compound; space group; case; measured; theory; remark; result
CoGa2O6; Pnnm, orthorhombic; ferromagnetic (001) planes stacked antiferromagnetically; -; r²SCAN; -; "largest spin moment on one atom 0.980 μB; energy relative to the ferromagnetic start 61.89 meV per Co atom"
ferrous metasilicate (FeSiO3); Pmma, orthorhombic; -; -; r²SCAN; -; largest spin moment on one atom 3.654 μB
RbCrS2O8; P-3; +3.6% shear strain between [0001] and [1-100]; -; GGA-PBEsol; -; "largest spin moment on one atom 2.766 μB; energy relative to the unstrained cell 1.228 meV/atom; shear stress 0.763 GPa"
thortveitite-type manganese pyrovanadate; -; -1.6% (001) biaxial strain; unstrained Mn2V2O7 (alpha, triclinic, P-1): ordered moment 5.19 μB (single crystal, for Mn, 4 K, single-crystal neutron diffraction refinement); GGA-PBEsol; doubtful: it relaxed to a cell whose proportions differ from the given one's by over 8%; "largest spin moment on one atom 3.805 μB; energy relative to the unstrained cell 2.951 meV/atom; mean in-plane stress, positive in tension -2.486 GPa"
NdSBr; P4/nmm, tetragonal; -; -; LDA (VWN); -; largest spin moment on one atom 3.124 μB
HfVSnS6; Cm; -; -; r²SCAN+D3(BJ); -; largest spin moment on one atom 1.117 μB
MnAlBSnO6; R3, rhombohedral; in the unit cell of HgAlBSnO6; -; GGA-PBEsol; -; largest spin moment on one atom 4.349 μB
ErAsO4; I41/a; on the lattice of GdAsO4; -; r²SCANh; -; largest spin moment on one atom 2.981 μB
CoPd6Al; P4/mmm, tetragonal; -; -; r²SCAN; not the ground state; largest spin moment on one atom 2.357 μB
triple perovskite barium cobalt niobate; -; under +6.75% shear between [0001] and [11-20]; unstrained Ba3CoNb2O9 (P-3m1): ordered moment 0.97 μB (for Co, 0.24 K, neutron powder diffraction); r²SCAN; -; largest spin moment on one atom 2.665 μB
ScAgCu2F8; I-4, tetragonal; +2.4% (001) biaxial strain; -; r²SCAN; -; "largest spin moment on one atom 0.768 μB; energy relative to the unstrained cell 7.010 meV/atom; mean in-plane stress, positive in tension 3.843 GPa"
MnN2Se2; C2/m, monoclinic; 120° spiral spin structure; -; HSE; -; largest spin moment on one atom 3.529 μB